Simulation summary

According to r2SCAN + SOC, valence-band holes in SiS in #36 (remark: The undoped crystal's own electrons and holes change the coefficient by 10 μV/K or more up to 10¹⁹ per cm³ at 600 K and up to 10¹⁹ at 900 K, and the second set's often at heavier doping and lower temperature too. Those values, of which some even have their sign reversed, hang on the gap, and on giving electrons and holes the same relaxation time. r2SCAN usually makes a gap too narrow. HSE06 gives these bands a gap of 0.83 eV) has a S at carrier concentration 1e+18 cm⁻³ and T = 600 K of 57 μV K⁻¹, a S at carrier concentration 1e+19 cm⁻³ and T = 600 K of 325 μV K⁻¹, a S at carrier concentration 1e+20 cm⁻³ and T = 600 K of 169 μV K⁻¹ and a S at carrier concentration 1e+21 cm⁻³ and T = 600 K of 49 μV K⁻¹.
According to r²SCAN, SrAg2Al5 in #71 has a temperature coefficient of resistivity at room temperature of 0.37 % per K, a specific electrical resistance at 77 K of 2.0 μΩ cm, a 8 nm wire resistivity at room temperature along the best of three axes of 23 μΩ cm, a 300 K current-weighted mean free path of conduction electrons of 13 nm, a Drude scattering time τ at room temperature of 13 fs and an electronic thermal conductivity from the Wiedemann–Franz law at room temperature of 55 W/m·K.
At the r2SCAN+U level, double perovskite Ca2FeTaO6 (absolute temperature 300 K) shows a frequency ω at which the normalized cumulative κ_L reaches 50% of 76 cm⁻¹ and a frequency ω at which the normalized cumulative κ_L reaches 90% of 237 cm⁻¹.
According to r²SCAN, KTaO3 in Pm-3m has an enthalpy of formation of -2.93 eV atom⁻¹. As measured, KTaO3 (Pm-3m) has a formation enthalpy of -1408 kJ/mol (perovskite, powder, calorimetry).
According to r²SCAN, ZnIn2O4 in #62 (absolute temperature 600 K) has a lattice thermal conductivity of 3.1 W/m·K, an isotopically pure κ_ph of 3.1 W/m·K, a lattice thermal conductivity at a crystallite size of 100 nm of 2.6 W/m·K, a lattice heat diffusivity of 1.0 mm²/s, a constant-volume heat capacity of 3.03 MJ/(m³ K) and a heat-capacity-weighted anharmonic phonon linewidth as a percentage of frequency of 4.7.
According to r²SCAN, Cu in Fm-3m (at 600 K) (remark: metallic, and in good metals electrons carry most of the heat; by r2SCAN, their part is 430 W/(m K) at 300 K; the lattice part leaves out scattering by electrons, so may be too high) has a lattice thermal conductivity of 7.2 W/m·K, an isotopically pure κ_ph of 7.3 W/m·K, a lattice thermal conductivity at a crystallite size of 100 nm of 6.6 W/m·K, a lattice heat diffusivity of 2.0 mm²/s, a constant-volume heat capacity of 3.57 MJ/(m³ K) and a heat-capacity-weighted anharmonic phonon linewidth as a percentage of frequency of 3.4.
According to r2SCAN + SOC, holes in InSnF3 in Cm has a S at carrier concentration 1e+18 cm⁻³ and T = 900 K of 626 μV K⁻¹, a S at carrier concentration 1e+19 cm⁻³ and T = 900 K of 428 μV K⁻¹, a S at carrier concentration 1e+20 cm⁻³ and T = 900 K of 237 μV K⁻¹ and a S at carrier concentration 1e+21 cm⁻³ and T = 900 K of 88 μV K⁻¹.
At the r2SCAN+rVV10 level, KNdS2 in #166 (absolute temperature 300 K) shows a median group velocity of heat-carrying phonons along the direction of lowest thermal conductivity of 1.6 km/s and a τ_median of heat carriers along the axis of smallest κ of 24 ps.
According to r²SCAN, A15 V3Co has an average frequency weighted by the V partial VDOS of 242 cm⁻¹ and an average frequency weighted by the Co partial VDOS of 211 cm⁻¹.
At the r²SCAN level, kagome FeSn shows an rms displacement of Fe along c at 298 K of 0.075 Å, an rms thermal displacement of Fe atoms normal to the c axis at 298 K of 0.075 Å, an rms displacement of Sn along c at 298 K of 0.092 Å and an rms thermal displacement of Sn atoms normal to the c axis at 298 K of 0.083 Å.
At the r2SCAN + SOC level, CB electrons in Sr3Zn2P4 in #12 (remark: The undoped crystal's own electrons and holes change the coefficient by 10 μV/K or more up to 10²⁰ per cm³ at 300 K, up to 10²⁰ at 600 K and up to 10²⁰ at 900 K, and the second set's often at heavier doping and lower temperature too. Those values hang on the overlap, and on giving electrons and holes the same relaxation time. r2SCAN can close a real gap. HSE06 gives these bands a gap of 0.26 eV) shows a S at carrier concentration 1e+18 cm⁻³ and T = 300 K of -6 μV K⁻¹, a S at carrier concentration 1e+19 cm⁻³ and T = 300 K of -12 μV K⁻¹, a S at carrier concentration 1e+20 cm⁻³ and T = 300 K of -54 μV K⁻¹ and a S at carrier concentration 1e+21 cm⁻³ and T = 300 K of -15 μV K⁻¹.
At the r²SCAN level, pyrochlore Pt2In2O7 (absolute temperature 600 K) shows a third-order anharmonic force in classically sampled thermal configurations as a percent of the harmonic force of 16, a Γ_4ph as a percentage of Γ_total for heat-carrying phonons of 11 and a percentage contribution of tunneling to thermal conductivity of 7.
At the HSE06 + SOC level, valence-band holes in NaSrAs in #189 shows a S at carrier concentration 1e+18 cm⁻³ and T = 900 K of 666 μV K⁻¹, a S at carrier concentration 1e+19 cm⁻³ and T = 900 K of 469 μV K⁻¹, a S at carrier concentration 1e+20 cm⁻³ and T = 900 K of 284 μV K⁻¹ and a S at carrier concentration 1e+21 cm⁻³ and T = 900 K of 156 μV K⁻¹.
According to r²SCAN, Y3AlO6 in #148 has a vibrational free energy at 50 K of 66 meV/atom, a vibrational free energy at 100 K of 65 meV/atom, a vibrational free energy at 200 K of 57 meV/atom, a vibrational free energy at 298 K of 43 meV/atom, a vibrational free energy at 600 K of -38 meV/atom and a vibrational free energy at 1000 K of -202 meV/atom.
According to r2SCAN+U, PdVF6 in P-1 (at 300 K) has a κ_L along a of 4.9 W/m·K, a lattice thermal conductivity along [010] of 5.1 W/m·K and a lattice thermal conductivity along [001] of 6.2 W/m·K.
According to HSE06 + SOC, AuTe2I in #51 has an intrinsic electrical conductivity in the a direction divided by the relaxation time at room temperature of 6.3 ×10¹⁸ per Ω m s, an intrinsic electrical conductivity in the a direction divided by the relaxation time at 600 K of 6.0 ×10¹⁸ per Ω m s, an intrinsic electrical conductivity in the a direction divided by the relaxation time at 900 K of 6.0 ×10¹⁸ per Ω m s, an undoped electrical conductivity over relaxation time along the b axis at room temperature of 33 ×10¹⁸ per Ω m s, an undoped electrical conductivity over relaxation time along the b axis at 600 K of 39 ×10¹⁸ per Ω m s and an undoped electrical conductivity over relaxation time along the b axis at 900 K of 47 ×10¹⁸ per Ω m s.
According to r2SCAN + SOC, holes in MgSiAsP in Cc has a S at carrier concentration 1e+18 cm⁻³ and T = 600 K of 629 μV K⁻¹, a S at carrier concentration 1e+19 cm⁻³ and T = 600 K of 436 μV K⁻¹, a S at carrier concentration 1e+20 cm⁻³ and T = 600 K of 272 μV K⁻¹ and a S at carrier concentration 1e+21 cm⁻³ and T = 600 K of 139 μV K⁻¹.
At the r2SCAN + SOC level, Pt5InAs in #123 (remark: The undoped crystal's own electrons and holes change the coefficient by 10 μV/K or more up to 10²⁰ per cm³ at 300 K, up to 10²¹ at 600 K and up to 10²¹ at 900 K, and the second set's often at heavier doping and lower temperature too. Those values, of which some even have their sign reversed, hang on the overlap, and on giving electrons and holes the same relaxation time. r2SCAN can close a real gap. HSE06 gives these bands no gap) shows an intrinsic electrical conductivity in the a direction divided by the relaxation time at room temperature of 140 ×10¹⁸ per Ω m s, an intrinsic electrical conductivity in the a direction divided by the relaxation time at 600 K of 150 ×10¹⁸ per Ω m s, an intrinsic electrical conductivity in the a direction divided by the relaxation time at 900 K of 160 ×10¹⁸ per Ω m s, an intrinsic c-axis conductivity per unit relaxation time (σ_c/τ) at room temperature of 220 ×10¹⁸ per Ω m s, an intrinsic c-axis conductivity per unit relaxation time (σ_c/τ) at T = 600 K of 220 ×10¹⁸ per Ω m s and an intrinsic c-axis conductivity per unit relaxation time (σ_c/τ) at T = 900 K of 230 ×10¹⁸ per Ω m s.
At the r2SCAN+U level, FeAlF6 in #148 shows an enthalpy of formation of -3.25 eV atom⁻¹.
At the r²SCAN level, Ti3Al2O in #213 shows a superconducting transition temperature for μ* = 0.10 of 0.37 K and a superconducting transition temperature for μ* = 0.16 of 0.00 K.
At the r²SCAN level, MgSO4 in Cmcm shows a dE_g/dT at room temperature of -1.18 meV/K, a band gap ZPR of -851 meV, a band-gap renormalisation ΔE_g at room temperature of -1036 meV, a change in band gap from 0 to 300 K of -185 meV and a mean optical dielectric constant of 2.50.
According to HSE06 + SOC, valence-band holes in Cs2AgNbS4 in #70 has a maximum power factor divided by relaxation time at room temperature of 16 ×10¹⁰ W/(m K² s), a maximum power factor divided by relaxation time at 600 K of 28 ×10¹⁰ W/(m K² s) and a maximum power factor divided by relaxation time at 900 K of 37 ×10¹⁰ W/(m K² s).
According to r2SCAN+rVV10, CaY2Te2Se2 in #10 (absolute temperature 300 K) has a third-order anharmonic force in classically sampled thermal configurations as a percent of the harmonic force of 19, a Γ_4ph as a percentage of Γ_total for heat-carrying phonons of 7 and a percentage contribution of tunneling to thermal conductivity of 3.
At the r2SCAN+U level, Ba8V7O22 in #12 (absolute temperature 600 K) shows a κ_L along a of 1.0 W/m·K, a lattice thermal conductivity along [010] of 1.1 W/m·K and a lattice thermal conductivity along [001] of 0.92 W/m·K.